[PET-OMat-S (machine-learned potential)] ReNiP (P-62m): shear modulus (Hill average) = 101.0 GPa, Young's modulus (Hill average) = 267.7 GPa, elastic constant C11 = 428.2 GPa, elastic constant C12 = 207.0 GPa, elastic constant C13 = 161.6 GPa, elastic constant C33 = 395.7 GPa
[PBEsol] Sc2GeSiO7 (Cm): shear modulus (Hill average) = 58.59 GPa, Young's modulus (Hill average) = 155.3 GPa, Poisson's ratio (Hill average) = 0.325, longitudinal speed of sound in a polycrystal = 7.672 km/s, transverse speed of sound in a polycrystal = 3.908 km/s
[MACE-MPA-0 (machine-learned potential)] AgLiBi2O6 (R3): shear modulus (Hill average) = 29.88 GPa, Young's modulus (Hill average) = 80.36 GPa, elastic constant C11 = 142.8 GPa, elastic constant C12 = 79.84 GPa, elastic constant C13 = 56.91 GPa, elastic constant C33 = 114.6 GPa
[SevenNet-0 (machine-learned potential)] ZnSnO3 (R32): shear modulus (Hill average) = 40.43 GPa, Young's modulus (Hill average) = 111.5 GPa, elastic constant C11 = 235.0 GPa, elastic constant C12 = 144.2 GPa, elastic constant C13 = 102.5 GPa, elastic constant C33 = 220.1 GPa
[MACE-MPA-0 (machine-learned potential)] ScGaAl2O6 (R3): shear modulus (Hill average) = 98.01 GPa, Young's modulus (Hill average) = 252.4 GPa, elastic constant C11 = 367.1 GPa, elastic constant C12 = 158.6 GPa, elastic constant C13 = 110.2 GPa, elastic constant C33 = 306.3 GPa
[MACE-MPA-0 (machine-learned potential)] Pb2NbTiO6 (P4mm): shear modulus (Hill average) = 26.51 GPa, Young's modulus (Hill average) = 68.97 GPa, elastic constant C11 = 178.0 GPa, elastic constant C12 = 70.21 GPa, elastic constant C13 = 45.81 GPa, elastic constant C33 = 36.86 GPa
[MACE-MPA-0 (machine-learned potential)] L12 PtNi3: shear modulus (Hill average) = 92.86 GPa, Young's modulus (Hill average) = 243.2 GPa, elastic constant C11 = 292.2 GPa, elastic constant C12 = 172.9 GPa, elastic constant C44 = 124.9 GPa
[WC] Hg2SeTe (R3m): shear modulus (Hill average) = 13.53 GPa, Young's modulus (Hill average) = 37.28 GPa, elastic constant C33 = 78.44 GPa, elastic constant C44 = 11.54 GPa, transverse speed of sound in a polycrystal = 1.312 km/s, elastic Debye temperature = 138.7 K
[PET-OMat-S (machine-learned potential)] Fe7Co (Cmmm): shear modulus (Hill average) = 81.99 GPa, Young's modulus (Hill average) = 204.7 GPa, Poisson's ratio (Hill average) = 0.248, longitudinal speed of sound in a polycrystal = 5.475 km/s, transverse speed of sound in a polycrystal = 3.168 km/s, elastic Debye temperature = 464.8 K
[PET-MAD-S 1.6 (machine-learned potential)] PbSi5N8 (Pm): shear modulus (Hill average) = 86.82 GPa, Young's modulus (Hill average) = 222.6 GPa, Poisson's ratio (Hill average) = 0.282, longitudinal speed of sound in a polycrystal = 7.737 km/s, transverse speed of sound in a polycrystal = 4.263 km/s, elastic Debye temperature = 628.2 K
[PET-OMat-S (machine-learned potential)] IrCu2Al3 (P4/mmm): shear modulus (Hill average) = 31.54 GPa, Young's modulus (Hill average) = 88.32 GPa, elastic constant C11 = 151.6 GPa, elastic constant C12 = 149.4 GPa, elastic constant C13 = 132.9 GPa, elastic constant C33 = 195.8 GPa
[MACE-MPA-0 (machine-learned potential)] ZnPbSeTe (P3m1) (remark: doubtful: the cell is unstable against strain in DFT): shear modulus (Hill average) = 4.97 GPa, Young's modulus (Hill average) = 13.92 GPa, elastic constant C11 = 51.52 GPa, elastic constant C12 = 20.66 GPa, elastic constant C13 = 11.46 GPa, elastic constant C33 = 30.35 GPa
[PBEsol] wurtzite zinc(II) sulfide: shear modulus (Hill average) = 33.69 GPa, Young's modulus (Hill average) = 88.37 GPa, elastic constant C11 = 125.4 GPa, elastic constant C12 = 59.40 GPa, elastic constant C13 = 46.28 GPa [lab value: shear modulus = 33.3 GPa (single crystal), Young's modulus = 87.3 GPa (single crystal), C11 = 131.2 GPa, C12 = 66.3 GPa, C13 = 45 GPa (wurtzite (2H), single crystal, 298 K)]
[PET-MAD-S 1.6 (machine-learned potential)] Al3PAsSb (Imm2), on the lattice of Ga3PAsSb: shear modulus (Hill average) = 36.89 GPa, Young's modulus (Hill average) = 93.63 GPa, Poisson's ratio (Hill average) = 0.269, longitudinal speed of sound in a polycrystal = 5.705 km/s, transverse speed of sound in a polycrystal = 3.207 km/s, elastic Debye temperature = 369.3 K
[PBEsol] PbSiGe2 (P-4m2), on the lattice of SnSiGe2: shear modulus (Hill average) = 28.07 GPa, Young's modulus (Hill average) = 74.22 GPa, elastic constant C11 = 111.9 GPa, elastic constant C12 = 42.74 GPa, elastic constant C13 = 55.41 GPa, elastic constant C33 = 94.21 GPa
[EAM (force field)] ordered W0.25Mo0.75 (P4/mmm): shear modulus (Hill average) = 131.9 GPa, Young's modulus (Hill average) = 344.4 GPa, elastic constant C11 = 468.7 GPa, elastic constant C12 = 220.5 GPa, elastic constant C13 = 198.4 GPa, elastic constant C33 = 484.5 GPa